Calculated properties

- Ga₂AlBP₄ [Amm2, No. 38]: r2SCAN mean atomic volume 18.1 Å3/atom
- YVO4 [I41/amd], at 3 GPa: rev-vdW-DF2 mean atomic volume 13.1 Å3/atom [measured: YVO4 (I41/amd) at ambient pressure: volume = 13.28 Å³/atom (diffraction)]